Calculated properties

Q: What does B1WC give for MgAl$_6$HfN$_8$ in C2/m, no. 12?
A: The calculated largest E$_g$ near the Fermi energy is 2.420 eV and the calculated energy of the lowest unoccupied state relative to the highest occupied state is 2.420 eV.

Task: estimate the r2SCAN result for germanium replacing phosphorus in CuIn$_3$P$_2$Te$_2$ in P$\bar{4}$m2, no. 115 (1 in 8).
Answer: calculated largest E$_g$ near the Fermi energy 0.364 eV and calculated energy of the lowest unoccupied state relative to the highest occupied state 0.000 eV

Q: What does GW (G0W0 from r²SCAN) give for arsenic replacing bismuth in K$_2$InBiBr$_6$ in R3, no. 146 (1 in 4)?
A: The calculated largest E$_g$ near the Fermi energy is 2.603 eV and the calculated energy of the lowest unoccupied state relative to the highest occupied state is 2.603 eV.

Q: What does LDA give for MgSb$_4$Te$_7$ in P$\bar{3}$m1, no. 164?
A: The calculated largest E$_g$ near the Fermi energy is 0.230 eV and the calculated energy of the lowest unoccupied state relative to the highest occupied state is 0.230 eV.

Task: estimate the DD-r²SCANH result for HZn$_2$BO$_4$ in P2$_1$, no. 4.
Answer: calculated largest E$_g$ near the Fermi energy 7.110 eV and calculated energy of the lowest unoccupied state relative to the highest occupied state 7.110 eV
Experiment gives it a band gap of 5.33 eV (powder, 295 K, diffuse reflectance).

Task: estimate the r2SCAN result for antimony replacing mercury (site 4 of 4) in Hg$_7$STe$_6$ in I$\bar{4}$m2, no. 119 (1 in 14).
Answer: calculated largest E$_g$ near the Fermi energy 0.218 eV and calculated energy of the lowest unoccupied state relative to the highest occupied state 0.000 eV

Q: What does HLE16 give for SnPt$_2$SSe$_5$ in P3m1, no. 156?
A: The calculated largest E$_g$ near the Fermi energy is 0.442 eV and the calculated energy of the lowest unoccupied state relative to the highest occupied state is 0.442 eV.

Task: estimate the HSE06 result for ordered PbS$_{0.5}$Se$_{0.375}$Te$_{0.125}$ in P$\bar{1}$, no. 2.
Answer: calculated largest E$_g$ near the Fermi energy 0.902 eV and calculated energy of the lowest unoccupied state relative to the highest occupied state 0.902 eV

Q: What does B1WC give for tellurium replacing selenium in cubic sodium tetraselenophosphate (1 in 16)?
A: The calculated largest E$_g$ near the Fermi energy is 1.989 eV and the calculated energy of the lowest unoccupied state relative to the highest occupied state is 1.989 eV.

Q: What does HSE06 give for Zn6S5Se in C2?
A: The calculated largest E$_g$ near the Fermi energy is 3.067 eV and the calculated energy of the lowest unoccupied state relative to the highest occupied state is 3.067 eV.

Task: estimate the HSE06 result for sodium replacing calcium in CaMg$_2$Ti$_2$O$_7$ in Imm2, no. 44 (1 in 4).
Answer: calculated largest E$_g$ near the Fermi energy 3.811 eV and calculated energy of the lowest unoccupied state relative to the highest occupied state 0.000 eV

Task: estimate the HISS result for a neutral In vacancy in a sheet of InCrS3 (20-atom cell) (remark: doubtful).
Answer: calculated largest E$_g$ near the Fermi energy 0.777 eV, calculated energy of the lowest unoccupied state relative to the highest occupied state 0.777 eV, total spin moment per cell 9 μ_B and largest on-site spin moment 3.050 μ_B

Q: What does HSE06 give for ordered CuIn$_{0.75}$Al$_{0.25}$O$_2$ in C2/m, no. 12?
A: The calculated largest E$_g$ near the Fermi energy is 1.939 eV and the calculated energy of the lowest unoccupied state relative to the highest occupied state is 1.939 eV.

Q: What does HSE06+D3(BJ) give for the neutral selenium vacancy (site 4 of 5) in ordered Ga$_{0.75}$Al$_{0.25}$Se$_{0.625}$S$_{0.375}$ in P3m1, no. 156 (48-atom cell)?
A: The calculated largest E$_g$ near the Fermi energy is 0.971 eV and the calculated energy of the lowest unoccupied state relative to the highest occupied state is 0.971 eV.

Q: What does HSE06 give for vanadium replacing zinc in orthorhombic copper zinc germanium sulfide (1 in 4)?
A: The calculated largest E$_g$ near the Fermi energy is 1.424 eV, the calculated energy of the lowest unoccupied state relative to the highest occupied state is 1.424 eV, the total spin moment per cell is 3 μ_B and the largest on-site spin moment is 2.498 μ_B.
As measured, undoped Cu2ZnGeS4 (orthorhombic, Pmn21) has a band gap of 2.1 eV.

Task: estimate the r2SCAN result for the neutral selenium vacancy in Zn$_3$S$_2$Se in P6$_3$mc, no. 186 (48-atom cell).
Answer: calculated largest E$_g$ near the Fermi energy 1.612 eV and calculated energy of the lowest unoccupied state relative to the highest occupied state 1.612 eV

Task: estimate the DSH result for selenium replacing oxygen (site 4 of 4) in orthorhombic lanthanum tantalate (6.25% Se).
Answer: calculated largest E$_g$ near the Fermi energy 4.368 eV and calculated energy of the lowest unoccupied state relative to the highest occupied state 4.368 eV

Task: estimate the B3LYP result for Cd3Hg4ZnS8 in Pm.
Answer: calculated largest E$_g$ near the Fermi energy 1.482 eV and calculated energy of the lowest unoccupied state relative to the highest occupied state 1.482 eV

Task: estimate the HSE06 result for the neutral nitrogen vacancy (next to 3 Ga, 1 In and 2 Sc) in ScInGaN$_3$ in C2/m, no. 12 (24-atom cell).
Answer: calculated largest E$_g$ near the Fermi energy 0.566 eV and calculated energy of the lowest unoccupied state relative to the highest occupied state 0.000 eV

Q: What does HISS give for an atomically thin sheet of ordered Hf$_{0.6}$Zr$_{0.4}$S$_{1.6}$Te$_{0.4}$?
A: The calculated largest E$_g$ near the Fermi energy is 0.887 eV and the calculated energy of the lowest unoccupied state relative to the highest occupied state is 0.887 eV.

Q: What does HSE06 give for Co substituting for Si in Mg2SiO4 in P-3m1 (1 in 6) (remark: doubtful)?
A: The calculated largest E$_g$ near the Fermi energy is 3.062 eV.
In experiments on undoped Mg2SiO4 (forsterite, Pnma), the band gap is 8.7 eV (300 K, normal-incidence specular reflectance).

Q: What does PBEsol give for TlBC4N4 in C2/c (remark: doubtful: it relaxed to a cell whose proportions differ from the given one's by over 8%)?
A: The calculated largest E$_g$ near the Fermi energy is 4.805 eV and the calculated energy of the lowest unoccupied state relative to the highest occupied state is 4.805 eV.

Task: estimate the r²SCANh result for the neutral indium vacancy in In$_3$Al$_3$PAs$_5$ in R3, no. 146 (24-atom cell) (remark: doubtful: the moment doesn't fit the electron count, so bands are partly filled on this k-mesh).
Answer: calculated largest E$_g$ near the Fermi energy 0.790 eV, calculated energy of the lowest unoccupied state relative to the highest occupied state 0.000 eV, total spin moment per cell 2 μ_B and largest on-site spin moment 0.447 μ_B

Q: What does DD-PBE0 give for mercury replacing cadmium in wurtz-stannite Li$_2$CdGeO$_4$ (1 in 4)?
A: The calculated largest E$_g$ near the Fermi energy is 4.519 eV and the calculated energy of the lowest unoccupied state relative to the highest occupied state is 4.519 eV.

Task: estimate the PBEsol result for a neutral Cu interstitial in Ba2Sc2O5 in Ima2 (36-atom cell).
Answer: calculated largest E$_g$ near the Fermi energy 1.470 eV and calculated energy of the lowest unoccupied state relative to the highest occupied state 0.372 eV

Task: estimate the HSE06 result for Si substituting for O in α-PbO2-type SnO2 in Pbcn (1 in 16) (remark: doubtful).
Answer: calculated largest E$_g$ near the Fermi energy 1.217 eV
In experiments on SnO2 (Pbcn), the band gap is 3.74 eV (film, optical transmission).

Q: What does HSE06 give for HgZn$_2$SeTe$_2$ in P1, no. 1?
A: The calculated largest E$_g$ near the Fermi energy is 0.760 eV and the calculated energy of the lowest unoccupied state relative to the highest occupied state is 0.760 eV.

Q: What does HSE06+D3(BJ) give for bismuth replacing selenium (site 1 of 2) in ordered Hf$_{0.25}$Zr$_{0.75}$S$_{1.5}$Se$_{0.5}$ in Cm, no. 8 (12.5% Bi)?
A: The calculated largest E$_g$ near the Fermi energy is 0.462 eV and the calculated energy of the lowest unoccupied state relative to the highest occupied state is 0.000 eV.

Task: estimate the r2SCAN result for arsenic replacing tellurium (site 1 of 4) in MgBeCd$_2$Te$_4$ in P1, no. 1 (1 in 16).
Answer: calculated largest E$_g$ near the Fermi energy 1.860 eV and calculated energy of the lowest unoccupied state relative to the highest occupied state 0.000 eV

Task: estimate the r²SCANh result for a neutral Hf vacancy in BaPbHf2O6 in Amm2 (40-atom cell).
Answer: calculated largest E$_g$ near the Fermi energy 2.996 eV and calculated energy of the lowest unoccupied state relative to the highest occupied state 1.398 eV

Task: estimate the rVV10 result for the neutral sulfur self-interstitial in ordered In$_{0.25}$Ga$_{0.75}$S in R3m, no. 160 (32-atom cell).
Answer: calculated largest E$_g$ near the Fermi energy 0.735 eV and calculated energy of the lowest unoccupied state relative to the highest occupied state 0.735 eV

Q: What does B3PW91 give for a neutral I vacancy (site 2 of 2) in InGeI3 in Cmcm (30-atom cell)?
A: The calculated largest E$_g$ near the Fermi energy is 1.944 eV and the largest on-site spin moment is 0.104 μ_B.